Computed values

AlCu2Co2Ni (space group Imm2, No. 44) by r²SCAN => theoretical density 7.917 g/cm^3, mean nearest-neighbor separation 2.356 Å, unit-cell edge length a 4.061 Å, lattice parameter b 4.828 Å, c lattice constant 7.075 Å, mean bond length between the Ni site and its 11 nearest neighbours 2.510 Å
Ag3Ti4 (space group I4/mmm, No. 139) by EAM (force field) => shear modulus (VRH average) 30.21 GPa, E_VRH 82.01 GPa, elastic stiffness coefficient c11 153.6 GPa, elastic stiffness coefficient c12 49.67 GPa, elastic stiffness coefficient c13 84.96 GPa, elastic stiffness coefficient c33 116.9 GPa
Zr2N2O (space group I4/mmm), +3% biaxial strain in the (100) plane, other dimensions held by DSH => calculated smallest direct gap 3.614 eV
ZnSnSi2O6 (space group R3, No. 146) by r²SCAN+rVV10 (remark: doubtful: two programs disagree under rev-vdW-DF2) => calculated band gap Eg 2.9 eV
Pb2Mo2NO5 (space group P4/mmm) by r²SCAN+rVV10 => DOS within ~0.2 eV of EF 0.261 states/eV per atom
SnTiScN (space group P-3m1, No. 164) by SCAN+rVV10 => formation energy -1.4 eV atom⁻¹
Ga4In2P3Sb3 (space group P3m1, No. 156), constrained to the In2Al4P3Sb3 lattice by HSE12 => calculated band gap Eg 0.0 eV
TaBa2GeO6 (space group P4/mmm, No. 123) by HSE06 => calculated band gap Eg 0.0 eV
C20H10N2 (space group P-1), at 6 GPa by PBEsol+D3 => hole conductivity effective mass (directional harmonic mean) 2.173 m_0
Nb2W2S5Se3 (space group P3m1), at 3 GPa by r²SCAN+D3(BJ) => unit-cell edge length a 3.308 Å, c lattice constant 23.32 Å, theoretical density 7.143 g/cm^3, mean nearest-neighbor separation 2.462 Å, mean bond length between the W site and its 6 nearest neighbours 2.447 Å
MgCu2Cl4 (space group Aem2, No. 39), P = 1 GPa by PBEsol => mean atomic volume 21 Å³ per atom
Pb3ZrTiRuO9 (space group Amm2), +1.2% biaxial strain in the (100) plane by r²SCAN+rVV10 => net magnetization 0.1 μB per atom
CuNpAsO (space group P4/nmm, No. 129) by PBEsol+SOC => net magnetization 0.7 μB per atom
Zn2SbTi3O8 (space group R-3m) by optPBE-vdW => DOS within ~0.4 eV of EF 0.396 states/eV per atom
SrTaSb2 (space group R-3m) by PBEsol => DOS within ~0.2 eV of EF 0.661 states/eV per atom, mean magnitude of the group velocity on the Fermi surface 3.567 10⁵ m/s
V2FeCo3 (space group C2), +4.5% biaxial strain in the (001) plane by PBEsol => largest Co–ligand distance in the first coordination shell 2.729 Å, (001) out-of-plane strain -3.171 %
Mn3V6TiZr2 (space group Immm, No. 71), [001] axis strained by +1%, remaining dimensions unchanged by r²SCAN => DOS within ~0.4 eV of EF 1.008 states/eV per atom, strain energy Es 1.387 meV/atom, uniaxial stress σ (positive in tension) 2.928 GPa
CuNiCo (space group P3m1, No. 156) by rMGGAC => calculated band gap Eg 0.0 eV
Al2CoIr2FeTi2 (space group P-4m2, No. 115) by PBEsol => unit-cell edge length a 4.196 Å, c lattice constant 5.940 Å, theoretical density 10.31 g/cm^3, mean nearest-neighbor separation 2.566 Å
KAt (space group P63/mmc) by HSE06 => calculated smallest direct gap 3.913 eV, energy relative to the rock-salt phase 43.82 meV/atom
AlB2N2P (space group P3m1, No. 156) by PBEsol => mean atomic volume 9 Å³ per atom
MnHfC (space group P-62m, No. 189), -2.4% equibiaxial strain in (0001), other strain components zero by r²SCAN => mean nearest-neighbor separation 2.242 Å, d_min(Mn–first shell) 2.106 Å, largest Mn–ligand distance in the first coordination shell 2.610 Å
CaMg2S3 (space group C2/m) by TASK => hole conductivity effective mass (directional harmonic mean) 0.610 m_0
cubic ZrO2 (space group Fm-3m) by HSE12 => calculated smallest direct gap 5.940 eV; vs measured: ZrO2 (monoclinic, P21/c): smallest direct gap 5.3 eV (electron energy loss spectroscopy)